We ran PET-MAD-S 1.6 (machine-learned potential) on ScCu2N2Cl [P-6m2] (remark: without LO-TO splitting) and found that its highest zone-center phonon is 410 cm-1.

We ran PET-OMat-S (machine-learned potential) on the (10-10) surface of NiCdSn2 [P-3m1] (3.7 Å film) and found that its surface energy is 0.63 J/m2.

When monoclinic ZrBr₄ (zirconium(IV) bromide) [P2/c] is calculated with PBE+D3(BJ), the mean distance from Br to its nearest neighbour is 2.568 Å.

We ran PET-OMat-S (machine-learned potential) on neutral Hf on the Ti site in trigonal Ti₂HfSi₃C₆ [P31m] (36-atom cell, chemical potentials of the pure elements) and found that its formation energy is 0.30 eV.

When HfZrTiCN2 [Amm2] is calculated with GGA-PBE (remark: doubtful: the k-mesh, or the interpolation on it, may be too coarse), the density of states within about 0.4 eV of the Fermi level is 0.301 states/eV per atom.

We ran PBE+D4 on monteponite (cadmium monoxide) and found that its density of states within about 0.4 eV of the Fermi level is 0.045 states/eV per atom.

We ran revPBE on the (110) B2 ruthenium monoaluminide surface (slab thickness = 6.3 Å) and found that its density of states within about 0.2 eV of the Fermi level is 0.887 states/eV per atom.

We ran GGA-PBE on the (010) monoclinic Bi₃Sb surface [Cm] (slab thickness = 4.5 Å) and found that its surface energy is 0.22 J/m2.

We ran HSE06@PBE on the (100) surface of cotunnite-type CaH2 [Pnma] (11.8 Å film) and found that its calculated band gap is 4.28 eV.

We ran DFT-LDA on a two-dimensional structure of trigonal ZrHf₂Se₆ [P-31m] (2 monolayers) and found that its ionization potential is 5.66 eV.

We ran HSE06@PBE on cubic ordered In₀.₇₅Ga₀.₂₅P [P-43m] and found that its calculated widest gap near the Fermi level is 1.477 eV and its calculated gap between filled and empty levels is 1.477 eV. Measurements on In0.75Ga0.25P (P63mc) find a band gap of 1.6 eV (nanostructure, 10 K, photoluminescence assigned to band-to-band emission).

When a neutral Al vacancy defect (12-fold site) in hexagonal Al₆ThLu [P-6m2] (24-site supercell) is calculated with r2SCAN+SOC, the density of states within about 0.4 eV of the Fermi level is 0.342 states/eV per atom.

We ran WC on Ba-site La in cubic ZrSrBaGeO₆ [F-43m] (1 out of 4) (remark: doubtful: it includes the strain energy of another functional's geometry) and found that its substitution energy is 1.15 eV.

We ran HSE06@PBE on the (110) surface of zinc-blende GaP [F-43m] (13.5 Å film) and found that its calculated band gap is 1.59 eV. Measurements on bulk GaP (F-43m) find a band gap of 2.24 eV (300 K).

When a neutral In vacancy defect (next to 1 P and 3 Sb) in trigonal GaIn₂P₂Sb [P3m1] (24-site supercell) is calculated with PBE+D3(BJ) (remark: doubtful), the net spin moment of the cell is 0.000 μB and the largest spin moment on one atom is 0.000 μB.

When a neutral native Te interstitial in α-germanium(II) telluride [R3m] (32-atom supercell, Ge-rich conditions) is calculated with GGA-PBEsol, the formation energy is 3.11 eV.

When a neutral C vacancy defect (next to 3 Hf and 3 Ta) in trigonal NbTaHfC₃ [P3m1] (24-atom cell, chemical potentials of the pure elements) is calculated with r2SCAN meta-GGA, the formation energy is 1.50 eV.

When CdMgZn2O4 [Amm2] is calculated with GGA-PBEsol, the electron effective mass is 0.17 m_e.

We ran PBE+D3(BJ) on a two-dimensional structure of hexagonal InTe (indium(II) telluride) [P6₃/mmc] (1 ML) and found that its cleavage energy is 0.30 J/m2.

We ran PET-MAD-S 1.6 (machine-learned potential) on the (11-20) hexagonal ordered Hf₀.₅Zr₀.₅N surface [P-6m2] (slab thickness = 9.4 Å) and found that its surface energy is 2.66 J/m2.

We ran GGA-PBE on Se-site P (next to 3 W) in hexagonal WTaSe₄ [P-6m2] (+0.5% biaxial strain in the (0001) plane, 1/16 doping) (remark: doubtful: it includes the strain energy of another functional's geometry) and found that its substitution energy is 1.18 eV.

We ran SCAN on the (11-20) hexagonal BeNaAs surface [P6₃/mmc] (slab thickness = 7.6 Å) (remark: doubtful: it includes the strain energy of another functional's geometry) and found that its surface energy is 0.93 J/m2.

We ran GGA-PBE on the (111) surface of K2PdCl6 [Fm-3m] (5.7 Å film) and found that its calculated band gap is 1.48 eV.

When cubic PtRbCsCl₆ [F-43m] is calculated with GGA-PBEsol, the density is 4.098 g/cm³, the mean distance to the nearest neighbour is 2.596 Å, the lattice constant a is 10.05 Å, the mean distance from Cs to its 12 nearest neighbours is 3.558 Å and the mean distance from Rb to its 12 nearest neighbours is 3.558 Å.